DFT results

| formula | space group | system | theory | result | experimental value |
|---|---|---|---|---|---|
| MgCd2SSe2 | P3m1 | Bi(Se) defect (next to 3 Cd and 3 Mg), 1 in 18 | r²SCAN | unit-cell parameter a 3.923 Å; c lattice constant 9.702 Å; mean dopant-site bond length (CN = 6) 2.954 Å; ΔV_atom/V_atom 1.396 % | - |
| CuF3 | R-3c | S(F) defect, 1 in 24 | r²SCAN | unit-cell parameter a 4.830 Å; c lattice constant 13.23 Å; mean dopant-site bond length (CN = 2) 2.240 Å; ΔV_atom/V_atom -5.088 % | - |
| 1T-NbS2 | - | - | r2SCAN+D3(BJ) | unit-cell parameter a 3.371 Å; c lattice constant 5.892 Å; mass per unit volume 4.496 g/cm^3; average distance from each atom to its closest neighbor 2.473 Å; average distance from S to its 3 nearest neighbors 2.473 Å | NbS2 (P-3m1): a = 3.42, c = 5.938 Å (film, 293 K, synchrotron powder XRD); NbS2 (rhombohedral, R3m): density 4.4 g/cm³ (298 K) |
| FeNi2 | P-62m | - | r²SCAN | unit-cell parameter a 6.836 Å; c lattice constant 2.448 Å | - |
| BaSr2Mg2In2 | R-3m | - | r²SCAN | unit-cell parameter a 5.229 Å; c lattice constant 32.08 Å; mass per unit volume 3.874 g/cm^3; average distance from each atom to its closest neighbor 3.249 Å; shortest interatomic distance 3.025 Å | - |
| Ti2VCN2 | I4mm | P(C) defect, 1 in 5 | r²SCAN | unit-cell parameter a 3.019 Å; c lattice constant 12.81 Å; mean dopant-site bond length (CN = 6) 2.283 Å; ΔV_atom/V_atom 3.791 % | - |
| ordered Zr0.5Ti0.5SnS4 | P2/m | - | r2SCAN+D3(BJ) | unit-cell parameter a 6.323 Å; cell parameter along the b axis 3.597 Å; c lattice constant 11.71 Å | - |
| Nb2Sn3S6Se4 | Cm | - | r2SCAN+D3(BJ) | unit-cell parameter a 33.11 Å; cell parameter along the b axis 3.642 Å; c lattice constant 5.932 Å; mass per unit volume 4.876 g/cm^3; average distance from each atom to its closest neighbor 2.510 Å; conventional-cell β 90.26 ° | - |
| InAlPSb | P3m1 | - | r²SCAN | unit-cell parameter a 4.262 Å; c lattice constant 6.993 Å; mass per unit volume 4.446 g/cm^3; average distance from each atom to its closest neighbor 2.496 Å; shortest interatomic distance 2.373 Å | - |
| CrCuAl | P4/nmm | Zn(Al) defect, 1 in 8 | r²SCAN | unit-cell parameter a 2.940 Å; c lattice constant 8.523 Å; mean dopant-site bond length (CN = 14) 2.696 Å; ΔV_atom/V_atom -0.053 % | - |
| NbCo | P63/mmc | - | r²SCAN | unit-cell parameter a 5.005 Å; c lattice constant 7.701 Å | - |
| Ti4AuIn3 | P4/mmm | - | r²SCAN | unit-cell parameter a 2.971 Å; c lattice constant 16.66 Å | - |